LDA predicts that Hf4IrRh3As4 (space group P-43m) has a calculated smallest valence-to-conduction band gap at the same k-point of 0.319 eV. AM05 predicts that InGa3N3Sb (space group Cm, monoclinic) (under biaxial strain of +2.4% in the (001) plane) has a direction-averaged in-plane stress σip (positive for tension) of 1.820 GPa. HSE06 gives La4Ti3O12 (space group R-3, rhombohedral) (under biaxial strain of -0.8% in the (0001) plane) a calculated VBM–CBM gap of 4.61 eV. In experiments on La4Ti3O12 (R-3), the optical gap is 3.9 eV (at an unstated temperature, from a diffuse-reflectance Tauc plot, on a powder). rev-vdW-DF2 gives Ta2Te8ICl (space group C2) a mean atomic volume of 30.8 A^3/atom. MACE-MPA-0 (machine-learned potential) gives BeSn2ZnTe4 (space group C2/m, monoclinic) (remark: without LO-TO splitting) an ω_max(Γ) of 215 cm-1. HSE06 predicts that Cu2SO3 (space group P21/c, monoclinic) (under biaxial strain of -1.6% in the (010) plane) has an optical absorption threshold at 10 per micron of 3.580 eV, a power reflection coefficient at 589 nm of 14.14 %, a refractive index n (λ = 589 nm) of 2.205, an optical constant k at λ = 589 nm of 0.000, a refractive index n (λ = 193 nm) of 1.924 and an optical constant k at λ = 193 nm of 0.894. LDA gives carbon dioxide (CO2) (space group Pbcn, orthorhombic) (at 1 GPa) an average electron effective mass of 0.74 m0. optPBE-vdW predicts that Ti6NiAl (space group Pm-3) (-0.5% biaxial strain in the (001) plane) has a mean atomic volume of 15.8 A^3/atom. HSE06 gives LiHoO2 (space group R-3m, rhombohedral) a net spin moment of 1.00 μ_B/atom. WC gives Au2HgSiSe4 (space group I-42m) a formation enthalpy of -0.02 eV per atom. r²SCAN gives CaPt5 (space group P6/mmm, hexagonal) an electronic density of states near the Fermi level (within about 0.2 eV) of 0.563 states/eV per atom. PBEsol predicts that W6PtAl (space group Pm-3, cubic) has a formation enthalpy of -0.07 eV per atom.